Computed values

Within HSE06, Rh₄NiAu (space group P4/mmm) is found to have an average volume per atom of 13.7 Å³/atom.
Within PET-MAD-S 1.6 (machine-learned potential), Sc₂HfZn (space group P4/mmm) is found to have an average volume per atom of 21.0 Å³/atom.
Within PBEsol, Hf₂Ti₂As (space group P3̄m1) is found to have an average volume per atom of 19.2 Å³/atom.
ordered In₀.₇₅Al₀.₂₅As (space group R3m) was studied in HSE12s, where its average volume per atom equals 26.9 Å³/atom.
Within PBEsol, MgZn₃S₂Te₂ (space group R3m) is found to have an average volume per atom of 24.4 Å³/atom.
GaAl₂P₃ (space group P3m1) (biaxial ε∥ = -1.2%, (0001) plane) was studied in r2SCAN, where its average volume per atom equals 20.0 Å³/atom.
Within r2SCAN, KMgBN₂ (space group I4̄m2) is found to have an average volume per atom of 18.4 Å³/atom.
Hg₂Zn₃S₂Te₃ (space group Imm2) (+1% [100] uniaxial strain) was studied in PBEsol, where its average volume per atom equals 26.7 Å³/atom.
Within PBEsol, TiPdZn₂ (space group Imm2) is found to have an average volume per atom of 14.2 Å³/atom.
Within PET-OMat-S (machine-learned potential), RhPt₂Sn (space group P4/mmm) is found to have an average volume per atom of 16.3 Å³/atom.
Within HSE06, TaNb₂ (space group Cmcm) is found to have an average volume per atom of 17.9 Å³/atom.
Within r2SCAN, NaAlSe₂ (space group C2/c) (biaxial ε∥ = -0.8%, (001) plane) is found to have an average volume per atom of 24.8 Å³/atom.
Within PBEsol, CrMo₃Ru₂ (space group R3̄m) is found to have an average volume per atom of 14.4 Å³/atom.
FeCoSi₄ (space group I422) was studied in PET-OMat-S (machine-learned potential), where its average volume per atom equals 12.3 Å³/atom.
When Cu (Fm-3m) is measured, the volume is 11.60 Å³/atom (diffraction). Within PET-OMAD-S (machine-learned potential), Cu (space group Fm3̄m) is found to have an average volume per atom of 11.3 Å³/atom.
Within PET-OMAD-S (machine-learned potential), BaCa₂La (space group P4/mmm) is found to have an average volume per atom of 42.8 Å³/atom.